Simulation summary

LDA run on InAl2As3 (P3m1), neutral In vacancy, 24-atom cell, from the pure elements (remark: doubtful) finished: defect formation energy = 2.95 eV
PBE+D3(BJ) run on Janus SnSSe finished: mean atomic volume = 24.0 Å³ per atom
HSE06 run on rock salt lead telluride(001), film thickness 9.7 Å finished: calculated direct band gap = 1.194 eV [lab value: bulk PbTe (rocksalt, Fm-3m): smallest direct gap = 0.32 eV (300 K)]
r2SCAN run on ordered In0.5Al0.5Sb (P3m1, #156), neutral vacant antimony site (VSb) (next to 1 Al and 3 In), relative to the pure elements, supercell of 36 atoms (remark: doubtful) finished: defect formation energy = 2.33 eV
LDA run on zirconium carbosulfide MAX phase, nitrogen-on-sulfur substitution (NS), substituted fraction x = 1/8 finished: N(E) within ~0.4 eV of E_F = 0.227 states/eV per atom
revPBE run on hexagonal close-packed platinum(11-20), film thickness 8.3 Å finished: vacuum work function = 5.14 eV [lab value: Pt (Fm-3m): work function = 5.65 eV (thermionic)]
r2SCAN run on β-silicon nitride, neutral vacant silicon site (VSi), 42-atom host supercell finished: net spin magnetic moment per cell = 4 Bohr magnetons, maximum site-projected spin moment = 0.680 Bohr magnetons
Tersoff (force field) run on α-cristobalite silica (P41212, #92) finished: mean atomic volume = 15.3 Å³ per atom [lab value: volume = 14.27 Å³/atom (296 K, diffraction)]
PBE run on NaGeN (P63mc), (11-20) surface, 7.8 Å film finished: calculated direct band gap = 0.783 eV
PBEsol run on CaCd3(111) (Pm-3m, #221), film thickness 5.3 Å finished: avg. NN distance r_NN = 3.167 Å, slab thickness between the outermost nuclei = 2.795 Å, shortest interatomic distance = 3.148 Å
r2SCAN+rVV10 run on potassium tetraselenoantimonate (K3SbSe4) (R3c, #161) (remark: doubtful: it includes the strain energy of another functional's geometry) finished: E_form = -1.02 eV per atom
PBE run on Heusler LiAg2In(110), film thickness 4.7 Å finished: N(E) within ~0.2 eV of E_F = 0.605 states/eV per atom